At the DFT (PBE) level, Ta3S2 (Aem2) (+1.5% biaxial strain in the (100) plane) shows a maximum first-shell S–neighbour separation r_max of 2.545 Å and a strain along the (100) plane normal of -0.720 %.

At the r2SCAN+rVV10 level, AlB2N3 (Fmm2) shows a lattice parameter along the a axis of 6.350 Å, a lattice parameter b of 8.124 Å, a unit cell dimension c of 4.668 Å, a crystallographic density Dx of 2.499 g/cm³ and a mean nearest-neighbour distance of 1.512 Å.

According to DFT (PBE), ZrPd4AuZn2 (R-3m) has a lattice parameter along the a axis of 4.508 Å, a unit cell dimension c of 22.10 Å, a crystallographic density Dx of 10.82 g/cm³, a mean nearest-neighbour distance of 2.717 Å, a smallest first-neighbour distance of zirconium of 2.669 Å and a maximum first-shell Zr–neighbour separation r_max of 2.756 Å.

According to r2SCAN+rVV10, Al2NP (P-6m2) has a calculated Eg^dir of 1.021 eV.

At the DFT (PBE) level, HfZrO4 (P21/m) (+2.25% shear strain between [100] and [010]) shows a strain-induced change in total energy of 1.000 meV per atom and a shear stress of 1.248 GPa.

At the SevenNet-0 (machine-learned potential) level, Ga2PBr (P4/mmm) shows an E_form of 0.05 eV atom⁻¹.

According to AM05, Sn2LuKO6 (Amm2) (at 1.5 GPa) has a V/N of 13.5 Å^3/atom.

At the revTPSS level, a 2D slab of CdCl2 shows an electron affinity of 3.85 eV.

At the SevenNet-0 (machine-learned potential) level, Mg2Sb2O7 (C2/m) shows a frequency of the lowest Γ-point optical mode (negative values denote imaginary frequencies) of 18.07 cm⁻¹.

At the DFT (PBE) level, ScLaMgO4 (I4mm) (using the MgLaLuO4 cell parameters) (remark: doubtful) shows a reciprocal of the direction-averaged inverse hole effective mass of 2.268 m_e.

According to PET-MAD-S 1.6 (machine-learned potential), Ba2PbZr3O9 (P4/mmm) (at 10 GPa) has a V/N of 13.9 Å^3/atom.

According to DFT (r2SCAN), LaTaSe4 (Cmc21) (at 1 GPa) has a lattice parameter along the a axis of 5.036 Å, a lattice parameter b of 17.58 Å, a unit cell dimension c of 7.070 Å, a crystallographic density Dx of 6.746 g/cm³, a mean nearest-neighbour distance of 2.587 Å and a smallest first-neighbour distance of tantalum of 2.402 Å.

At the PBE+D3(BJ) level, AlNaCs2Cl6 (Fm-3m) (biaxially strained by -2% in the (001) plane) shows a strain-induced change in total energy of 3.983 meV per atom and a mean biaxial stress (tension positive) of -1.122 GPa.

According to DFT (PBEsol), ZnLiN (F-43m) (biaxially strained by -0.8% in the (110) plane) has a strain-induced change in total energy of 1.196 meV per atom and a mean biaxial stress (tension positive) of -2.266 GPa.

According to DFT (r2SCAN), Rh2P (Fm-3m) (using the Rh2As cell parameters) (remark: doubtful) has a VRH Young's modulus of 152.8 GPa.

According to PBE0, Lu2CH2 (I-4m2) has a calculated band gap of 1.85 eV.

At the DFT (r2SCAN) level, Sn2TiS3Se3 (P3m1) (biaxially strained by -2.25% in the (0001) plane, cell otherwise fixed) shows a calculated Eg^dir of 0.438 eV.

According to AM05, half-Heusler MgCuSb (F-43m) (+1.5% biaxial strain in the (001) plane, other dimensions held) has a frequency of the lowest Γ-point optical mode (negative values denote imaginary frequencies) of 159.0 cm⁻¹.

According to DFT (r2SCAN), ZnCdTe2 (P3m1) (remark: without LO-TO splitting) has a highest-frequency Γ mode without LO–TO splitting of 171 cm⁻¹.

According to SevenNet-0 (machine-learned potential), EuPbSeTe (R3m) has a frequency of the lowest Γ-point optical mode (negative values denote imaginary frequencies) of 40.81 cm⁻¹.

According to PET-OMat-S (machine-learned potential), GeSiO4 (P1) (ordering with C2 symmetry, 75% of pairs unlike) has a total-energy difference E − E(ordered P21) of -1.604 meV per atom.

At the r2SCAN+rVV10 level, SnTiS3Se (P3m1) shows a frequency of the lowest Γ-point optical mode (negative values denote imaginary frequencies) of 27.20 cm⁻¹.

At the DFT (PBEsol) level, In2AuNi (P2/m) (biaxially strained by -1.5% in the (100) plane) shows an electronic DOS in a window of about ±0.4 eV centered on the Fermi energy of 0.387 states/eV per atom and a mean biaxial stress (tension positive) of -1.783 GPa.

At the hybrid DFT (HSE06) level, ZnCdSrAs2 (P3m1) shows a calculated Eg^dir of 0.961 eV.

At the EAM (force field) level, fluorite-type CuAl2 (Fm-3m) shows a V/N of 17.0 Å^3/atom. Experiment gives CuAl2 (I4/mcm) a volume of 14.96 Å³/atom (diffraction).

According to GFN1-xTB (tight binding), β-tin Si (remark: without LO-TO splitting) has a highest-frequency Γ mode without LO–TO splitting of 298 cm⁻¹. In the lab, Si (Fd-3m) shows a highest zone-centre phonon of 520 cm⁻¹ (Raman scattering).

According to PET-MAD-S 1.6 (machine-learned potential), AlLiTe2 (I-42d) has a V/N of 30.0 Å^3/atom.

At the DFT (PBE) level, a 2D slab of TiS2 (using the SnS2 cell parameters) shows a calculated band gap of 0.66 eV.

At the PW91 level, Ru3Mo2 (R-3m) (biaxially strained by +2% in the (10-10) plane) shows an electronic DOS in a window of about ±0.2 eV centered on the Fermi energy of 1.226 states/eV per atom.

At the PET-OMAD-S+D3(BJ) (machine-learned potential) level, AlB7N8 (Cm) (at 1 GPa) shows a V/N of 9.3 Å^3/atom.

At the DFT (PBE) level, Al3ScB2N6 (P3m1) (at 8 GPa) shows a reciprocal of the direction-averaged inverse hole effective mass of 0.882 m_e.

According to DFT (PBEsol), ZnSr2N2 (I4/mmm) (biaxially strained by -1% in the (001) plane) has a V/N of 18.2 Å^3/atom. Experiment gives unstrained ZnSr2N2 (I4/mmm) a volume of 19.24 Å³/atom (diffraction).